Calculated properties

CdKMn₂O₈ (space group R-3); DFT (r2SCAN); theoretical density: 3.79 g/cm^3; E_coh: 4.02 eV per atom; electronic density of states at the Fermi level N(EF): 0.50 per eV per atom
Mg(ClO4)2 (space group I-4m2), compare: mixture; RPBE; RPBE equilibrium volume: 13.97 A^3/atom; RPBE formation energy: -0.163 eV per atom; vs measured: Mg(ClO4)2 (P21/c): formation enthalpy -588.3 kJ/mol (298 K); Mg(ClO4)2 (P21/c): volume 12.82 Å³/atom (296 K, diffraction)
AuGeU (space group P6₃/mmc); DFT (r2SCAN); cell volume per atom: 22.2 A^3/atom; vs measured: volume 21.16 Å³/atom (diffraction)
Cl₃Cs₃Mo₅S₁₀ (space group P2₁); DFT (r2SCAN); formation enthalpy: -1.30 eV per atom
Be₂F₈Th (space group I-4); PBE0; calculated band gap: 10.27 eV
Nb₂PdRuSn₂ (space group I-42d); DFT (PBE); magnetization M: 0.00 μB per atom
AuBe₄Lu (space group F-43m); DFT (r2SCAN); theoretical density: 9.02 g/cm^3; E_compound − E_competing phases: 368 meV atom⁻¹; E_coh: 3.86 eV per atom; electronic density of states at the Fermi level N(EF): 0.40 per eV per atom
BaO₆Si₂Sr (space group P2₁); DFT (r2SCAN); cell volume per atom: 15.2 A^3/atom